Simulation summary

BaLuHO2 in P1 was studied in DFT-r2SCAN, where its mean atomic volume equals 15.8 Å³ per atom.
Within DFT-r2SCAN, Al7Zn5Os4Dy3 in P63/mmc is found to have a mean atomic volume of 16.7 Å³ per atom.
Within DFT-r2SCAN, Pt4Mn in P2/m is found to have a mean atomic volume of 15.1 Å³ per atom.
Within DFT-r2SCAN, BeGe20Si10N40 in Pm is found to have a mean atomic volume of 11.5 Å³ per atom.
Within DFT-r2SCAN, Sn2Rh3RuFe2 in Pn-3m is found to have a mean atomic volume of 14.9 Å³ per atom.
Li18Be8O17 in C2 was studied in DFT-r2SCAN, where its mean atomic volume equals 7.8 Å³ per atom.
Within DFT-r2SCAN, CaSb2O4 in Pbcm is found to have a mean atomic volume of 17.1 Å³ per atom.
Experiment gives WMgO4 (P2/c) a volume of 11.00 Å³/atom (diffraction). Within r2SCAN+U, wolframite-type WMgO4 in P2/c is found to have a mean atomic volume of 10.9 Å³ per atom.
Ba2GaTaO6 in P-3m1 was studied in DFT-r2SCAN, where its mean atomic volume equals 13.6 Å³ per atom.
La3RuPt2In3 in P-6 was studied in DFT-r2SCAN, where its mean atomic volume equals 23.6 Å³ per atom.
Th2LuSiC in Cmcm was studied in DFT-r2SCAN, where its mean atomic volume equals 22.6 Å³ per atom.
Cu12Ni4Tb7CsSi14Sb2 in P4/mmm was studied in DFT-r2SCAN, where its mean atomic volume equals 16.9 Å³ per atom.
Within r2SCAN+rVV10, SnMgAs2 in Pna21 is found to have a mean atomic volume of 27.4 Å³ per atom.
Within r2SCAN+rVV10, Ca2BeP2 in Ibam is found to have a mean atomic volume of 19.9 Å³ per atom.
Within DFT-r2SCAN, AlBeZn3AsS4 in P21 is found to have a mean atomic volume of 19.1 Å³ per atom.
Within DFT-r2SCAN, AgAuSe in C2/m is found to have a mean atomic volume of 22.2 Å³ per atom.
Within DFT-r2SCAN, TaTiMgLiO6 in R3 is found to have a mean atomic volume of 10.4 Å³ per atom.
Experiment gives PdS2 (Pbca) a volume of 18.99 Å³/atom (diffraction). Within r2SCAN+rVV10, PdS2 in P-1 is found to have a mean atomic volume of 19.6 Å³ per atom.
Within DFT-r2SCAN, ordered Ba0.75Sr0.25HfO3 in Im-3m (without spin polarization) is found to have a mean atomic volume of 14.4 Å³ per atom.
Hf2Ta4W2N9 in Amm2 was studied in DFT-r2SCAN, where its mean atomic volume equals 12.0 Å³ per atom.
Bi2TeO6 in P212121 was studied in DFT-r2SCAN, where its mean atomic volume equals 15.1 Å³ per atom.
Within r2SCAN+rVV10, TiMgK2S4 in Fddd is found to have a mean atomic volume of 27.2 Å³ per atom.
Experimentally, BiTe (P-3m1) has a volume of 33.89 Å³/atom (diffraction). BiTe in R-3m was studied in DFT-r2SCAN, where its mean atomic volume equals 36.0 Å³ per atom.
CoTc3 in R-3m was studied in DFT-r2SCAN, where its mean atomic volume equals 13.2 Å³ per atom.